Crystal  Space group  System  Theory  Result  observed
Mn2AlB2 MAB phase  Cmmm  +2.4% biaxial strain in the (100) plane, other dimensions held  HISS  calculated band gap 0.00 eV  unstrained Mn2AlB2 (Cmmm): band gap 0 eV (metallic, no gap)
Al2InNAsP  Pm  -  DFT-PBEsol  formation energy -0.37 eV/atom  -
CuBr  P63mc  at 3 GPa  DFT-PBEsol  hole mass (harmonic mean over directions) 0.451 m_e  CuBr (F-43m) at ambient pressure: hole mass 1.4 m_e
Hf4Pt2In5  P2/m  -0.75% biaxial strain in the (001) plane  DFT-PBEsol  density of states within about 0.4 eV of the Fermi level 0.515 states/eV per atom; energy relative to the unstrained cell 1.190 meV/atom; mean in-plane stress, positive in tension -0.938 GPa  -
GaCuCl4  I-4  -  WC  shear modulus (Hill average) 7.09 GPa; Young's modulus (Hill average) 17.11 GPa; elastic constant C11 14.05 GPa; elastic constant C12 3.13 GPa; elastic constant C13 10.20 GPa  -
VPb2O4  I4/mmm  -  DFT (r2SCAN)  net magnetic moment 0.14 μB/atom  -
CuSeF  C2/m  -  rVV10  calculated band gap 0.00 eV  -
Ag3TeSe4  Cmmm  under uniaxial strain of -1% in the [001] direction  DFT (r2SCAN)  longest distance from Te to its first shell of neighbours 2.809 Å  -